{"formula": "Rb₂LiScCl₆", "sg": "Fm3̄m", "xc": "HSE06", "calculated minimum vertical gap between the valence and conduction bands [eV]": 5.35}
{"formula": "BaGa2Sb2O7", "sg": "R32", "xc": "HSE06", "calculated minimum vertical gap between the valence and conduction bands [eV]": 4.69, "ρ [g/cm³]": 4.80, "energy above the lowest-energy combination of other phases [meV/atom]": -4}
{"formula": "yttrium disulfide (YS₂)", "sg": "P2₁/c", "xc": "HSE06", "calculated minimum vertical gap between the valence and conduction bands [eV]": 1.99}
{"formula": "Cd3ZnSe4", "sg": "P-43m", "xc": "HSE06", "calculated minimum vertical gap between the valence and conduction bands [eV]": 1.70}
{"formula": "Ag₂HgSnTeSe₃", "sg": "Cm", "xc": "HSE06", "calculated minimum vertical gap between the valence and conduction bands [eV]": 0.31, "ρ [g/cm³]": 6.29, "energy above the lowest-energy combination of other phases [meV/atom]": 8}
{"formula": "MgCd₂Se₃", "sg": "Cmc2₁", "xc": "HSE06", "calculated minimum vertical gap between the valence and conduction bands [eV]": 2.23, "ρ [g/cm³]": 4.80, "energy above the lowest-energy combination of other phases [meV/atom]": 2}
{"formula": "BaIn2Te2S2", "sg": "Cccm", "xc": "HSE06", "calculated minimum vertical gap between the valence and conduction bands [eV]": 2.73}
{"formula": "magnesium indium oxide (MgIn₂O₄)", "sg": "Pnma", "xc": "HSE06", "calculated minimum vertical gap between the valence and conduction bands [eV]": 3.00}
{"formula": "CsCa(CO₃)F", "sg": "P6̄2m", "xc": "HSE06", "calculated minimum vertical gap between the valence and conduction bands [eV]": 6.38}
{"formula": "Ba4OF6", "sg": "P42/nmc", "xc": "HSE06", "calculated minimum vertical gap between the valence and conduction bands [eV]": 5.03}
{"formula": "perovskite strontium germanate", "xc": "HSE06", "calculated minimum vertical gap between the valence and conduction bands [eV]": 2.80, "calculated E_g (with SOC) [eV]": 2.08, "ρ [g/cm³]": 6.32, "energy above the lowest-energy combination of other phases [meV/atom]": 123, "observed": "smallest direct gap 3.5 eV (cubic perovskite), band gap 2.7 eV (cubic perovskite); SrGeO3 (triclinic, P-1): density 4.47 g/cm³ (direct density measurement)"}
{"formula": "Ga4GeSb2Te", "sg": "I-4", "xc": "HSE06", "calculated minimum vertical gap between the valence and conduction bands [eV]": 0.83, "ρ [g/cm³]": 5.39, "energy above the lowest-energy combination of other phases [meV/atom]": 6}
{"formula": "CuIn₃Sb₂Te₂", "sg": "P4̄m2", "xc": "HSE06+D3", "calculated minimum vertical gap between the valence and conduction bands [eV]": 0.72, "calculated E_g (with SOC) [eV]": 0.48, "ρ [g/cm³]": 6.04, "energy above the lowest-energy combination of other phases [meV/atom]": 14}
{"formula": "LuTa3O9", "sg": "P21/m", "xc": "HSE06", "calculated minimum vertical gap between the valence and conduction bands [eV]": 5.14}
{"formula": "La₂CoGaO₆", "sg": "R3̄", "xc": "r²SCANh", "calculated minimum vertical gap between the valence and conduction bands [eV]": 2.98, "ρ [g/cm³]": 7.41, "energy above the lowest-energy combination of other phases [meV/atom]": -9}
{"formula": "Li₂MnSiS₄", "sg": "I4̄", "xc": "HSE06", "calculated minimum vertical gap between the valence and conduction bands [eV]": 4.05}
{"formula": "ZnO2", "sg": "Pa-3", "xc": "HSE06", "calculated minimum vertical gap between the valence and conduction bands [eV]": 4.64, "ρ [g/cm³]": 5.55, "energy above the lowest-energy combination of other phases [meV/atom]": 255, "observed": "density 5.5 g/cm³"}
{"formula": "Ca₃SnTe₄", "sg": "P4/mmm", "xc": "HSE06", "calculated minimum vertical gap between the valence and conduction bands [eV]": 1.00}
{"formula": "Ba2Mg3F10", "sg": "C2/m", "xc": "HSE06", "calculated minimum vertical gap between the valence and conduction bands [eV]": 9.50}
{"formula": "Ag₂ZnIn₂S₅", "sg": "Cm", "xc": "HSE06", "calculated minimum vertical gap between the valence and conduction bands [eV]": 1.26, "ρ [g/cm³]": 4.70, "energy above the lowest-energy combination of other phases [meV/atom]": 21}
{"formula": "AuIn3O6", "sg": "C2/m", "xc": "HSE06", "calculated minimum vertical gap between the valence and conduction bands [eV]": 1.61}
{"formula": "PbAu₂F₈", "sg": "P1̄", "xc": "HSE06", "calculated minimum vertical gap between the valence and conduction bands [eV]": 3.21}
{"formula": "Cs₃Na₂I₅", "sg": "Immm", "xc": "HSE06", "calculated minimum vertical gap between the valence and conduction bands [eV]": 4.74}
{"formula": "olivine Lu₂ZnS₄", "xc": "HSE06", "calculated minimum vertical gap between the valence and conduction bands [eV]": 3.39, "calculated E_g (with SOC) [eV]": 3.34, "ρ [g/cm³]": 5.60, "energy above the lowest-energy combination of other phases [meV/atom]": 11, "observed": "band gap 3.7 eV (olivine type)"}
{"formula": "Zn3Ta2O8", "sg": "C2/c", "xc": "HSE06", "calculated minimum vertical gap between the valence and conduction bands [eV]": 5.40, "ρ [g/cm³]": 7.09, "energy above the lowest-energy combination of other phases [meV/atom]": -14, "observed": "band gap 4.5 eV (powder, UV-Vis diffuse reflectance)"}
{"formula": "cassiterite (stannic oxide)", "xc": "HSE06", "calculated minimum vertical gap between the valence and conduction bands [eV]": 2.84, "observed": "band gap 3.5 eV (rutile)"}
{"formula": "Al₃O₃N", "sg": "R3̄m", "xc": "HSE06", "calculated minimum vertical gap between the valence and conduction bands [eV]": 5.86}
{"formula": "GaAl₃Sb₄", "sg": "P4̄3m", "xc": "HSE06", "calculated minimum vertical gap between the valence and conduction bands [eV]": 1.34}
{"formula": "Sc₂O₂Se", "sg": "P6₃/mmc", "xc": "HSE06", "calculated minimum vertical gap between the valence and conduction bands [eV]": 2.81, "calculated E_g (with SOC) [eV]": 2.03}
{"formula": "Li2CaHfF8", "sg": "I-4", "xc": "HSE06", "calculated minimum vertical gap between the valence and conduction bands [eV]": 9.56}
{"formula": "Y₃InO₆", "sg": "Pnnm", "xc": "HSE06", "calculated minimum vertical gap between the valence and conduction bands [eV]": 4.21, "calculated E_g (with SOC) [eV]": 4.19, "observed": "Y1.5In0.5O3 (alloy, Ia-3): band gap 4.7 eV (film, UV-vis transmission)"}
{"formula": "GaAlSb2", "sg": "R3m", "xc": "HSE06", "calculated minimum vertical gap between the valence and conduction bands [eV]": 1.05}